DFT results

ordered W$_{0.5}$Mo$_{0.5}$Se$_{2}$ (Cmm2, No. 35)
functional: r2SCAN+rVV10
cell length a: 3.316 angstrom
b-axis lattice constant: 13.35 angstrom
unit cell dimension c: 5.721 angstrom
ρ$_{calc}$: 7.811 g/cm^3
nearest-neighbor distance averaged over all atoms: 2.530 angstrom

Mg3NbIr4 (P4/mmm)
functional: DFT-r2SCAN
mean density of states in a window of roughly ±0.4 eV centred on E$_{F}$: 0.249 states/eV per atom

Nb$_{3}$TaAsP$_{3}$ (Cm, No. 8), ε$_{biax}$ = -4.5% in the (001) plane
functional: DFT-r2SCAN
volume per atom: 15.4 Å^3/atom

In2O6BrCl (R3m)
functional: DFT-HSE06
volume per atom: 19.5 Å^3/atom

Cs3NbO2S2 (Imm2), on the lattice of Cs3VO2S2
functional: DFT-PBEsol
theoretical direct band gap: 3.093 eV

EuGe2-type BaSi$_{2}$, uniaxially strained by -3% along [1$\bar{1}$00]
functional: WC
volume per atom: 24.6 Å^3/atom
expt.: unstrained BaSi2 (P-3m1): volume 25.20 Å³/atom (diffraction)

TiFePd2 (I4/mmm)
functional: PBEsol+DMFT
theoretical electronic band gap: 0.00 eV

TiS$_{3}$ (P2$_{1}$/m, No. 11), [010]–[001] shear strain: +4.5%
functional: HSE06+D3
theoretical electronic band gap: 1.04 eV
expt.: unstrained TiS3 (P21/m): band gap 1.3 eV

Co$_{3}$RhN (Pm$\bar{3}$m, No. 221)
functional: DFT-r2SCAN
net spin moment: 1.31 μB per atom

CuZn$_{7}$ (Fmmm, No. 69)
functional: TASK
remark: doubtful: the k-mesh, or the interpolation on it, may be too coarse
mean density of states in a window of roughly ±0.2 eV centred on E$_{F}$: 0.269 states/eV per atom

Hg2Cd3Te5 (R3m)
functional: DFT-r2SCAN
heat of formation: -0.41 eV atom⁻¹

CCl$_{2}$F$_{3}$I (Cmce, No. 64), uniaxially strained by +2.4% along [001]
functional: r2SCAN+D3(BJ)-ATM
volume per atom: 21.4 Å^3/atom

Al$_{2}$Ga$_{2}$NSb$_{3}$ (Cm, No. 8)
functional: DFT-PBEsol
volume per atom: 22.9 Å^3/atom

CsCl-type ZnLu
functional: DFT-PBEsol
mean density of states in a window of roughly ±0.2 eV centred on E$_{F}$: 0.855 states/eV per atom
⟨v$_{F}$⟩: 4.046 10⁵ m/s

KBrI6 (C2/m)
functional: DFT-PBEsol
electron effective mass m*: 0.21 m₀

MgCu4Sn-type Ni$_{4}$LuMg
functional: DFT-PBEsol
volume per atom: 13.4 Å^3/atom